Simulation summary

According to DFT (PBEsol), UMn2Ge2 (I4/mmm) (+3.6% biaxial strain in the (001) plane) has a lattice parameter along the a axis of 3.996 Å, a c-axis lattice parameter of 10.21 Å, a mass per unit volume of 10.05 g/cc, an average nearest-neighbor distance of 2.534 Å, a minimum distance from Mn to its nearest neighbors of 2.397 Å and a maximum distance from Mn to its first-shell neighbors of 2.397 Å. Experiment gives unstrained UMn2Ge2 (ThCr2Si2-type tetragonal, I4/mmm) a = 3.993, c = 10.809 Å (powder, 300 K, X-ray diffraction).
According to r2SCAN+D3(BJ), Zr3NbSe6Te2 (No. 156) has a lattice parameter along the a axis of 3.689 Å, a c-axis lattice parameter of 26.41 Å, a mass per unit volume of 5.846 g/cc and an average nearest-neighbor distance of 2.712 Å.
At the DFT (r2SCAN) level, Zn2NiO4 (No. 74) ((010) biaxial strain, ε = -1.5%) shows a lattice parameter along the a axis of 5.673 Å, a unit-cell parameter b of 5.869 Å, a c-axis lattice parameter of 8.390 Å, a mass per unit volume of 6.026 g/cc, an average nearest-neighbor distance of 1.904 Å and a minimum distance from Ni to its nearest neighbors of 1.857 Å.
According to DFT (r2SCAN), Sn3Pd2 (No. 194) has a lattice parameter along the a axis of 4.351 Å, a c-axis lattice parameter of 13.13 Å, a mass per unit volume of 8.781 g/cc, an average nearest-neighbor distance of 2.732 Å, a minimum distance from Sn to its nearest neighbors of 2.699 Å and a maximum distance from Sn to its first-shell neighbors of 3.453 Å.
According to DFT (PBEsol), GaFe3Ge2 (No. 191) has a lattice parameter along the a axis of 4.942 Å, a c-axis lattice parameter of 3.939 Å, a mass per unit volume of 7.625 g/cc and an average nearest-neighbor distance of 2.438 Å.
At the DFT (r2SCAN) level, GaZnCuIr (No. 119) ((001) biaxial strain, ε = +1.2%) shows a lattice parameter along the a axis of 3.867 Å, a c-axis lattice parameter of 7.180 Å, a mass per unit volume of 12.09 g/cc, an average nearest-neighbor distance of 2.638 Å, a minimum distance from Zn to its nearest neighbors of 2.638 Å and a maximum distance from Zn to its first-shell neighbors of 2.734 Å.
At the DFT (r2SCAN) level, SnAl2SrBa2O9 (No. 164) ((0001) biaxial strain, ε = +0.75%) shows a lattice parameter along the a axis of 5.640 Å, a c-axis lattice parameter of 6.812 Å, a mass per unit volume of 6.008 g/cc, an average nearest-neighbor distance of 2.110 Å, a minimum distance from O to its nearest neighbors of 1.929 Å and a maximum distance from O to its first-shell neighbors of 2.071 Å.
According to r2SCAN+D3(BJ), Ni5AlSe2 (I4/mmm) (+2.25% biaxial strain in the (001) plane) has a lattice parameter along the a axis of 3.617 Å, a c-axis lattice parameter of 17.68 Å, a mass per unit volume of 6.868 g/cc, an average nearest-neighbor distance of 2.349 Å, a minimum distance from Al to its nearest neighbors of 2.482 Å and a maximum distance from Al to its first-shell neighbors of 2.558 Å.
At the DFT (r2SCAN) level, CuGeSiP3 (Cm) (-2.25% biaxial strain in the (100) plane) shows a lattice parameter along the a axis of 6.568 Å, a unit-cell parameter b of 10.96 Å, a c-axis lattice parameter of 6.314 Å, a mass per unit volume of 3.977 g/cc, an average nearest-neighbor distance of 2.220 Å and a minimum distance from Ge to its nearest neighbors of 2.250 Å.
At the DFT (r2SCAN) level, AlPt2 (No. 62) shows a lattice parameter along the a axis of 5.414 Å, a unit-cell parameter b of 4.076 Å, a c-axis lattice parameter of 7.941 Å, a mass per unit volume of 15.81 g/cc, an average nearest-neighbor distance of 2.549 Å and a minimum distance from Al to its nearest neighbors of 2.543 Å.
At the DFT (r2SCAN) level, SrMg2Rh4Si4 (I-42m) (at 5 GPa) shows a lattice parameter along the a axis of 6.881 Å, a c-axis lattice parameter of 7.935 Å, a mass per unit volume of 5.836 g/cc, an average nearest-neighbor distance of 2.429 Å and a Rh-site bond length averaged over the 4 nearest neighbours of 2.354 Å.
At the r2SCAN+rVV10 level, MoW3Se2Te6 (No. 156) shows a lattice parameter along the a axis of 3.479 Å, a c-axis lattice parameter of 27.97 Å, a mass per unit volume of 8.897 g/cc and an average nearest-neighbor distance of 2.679 Å.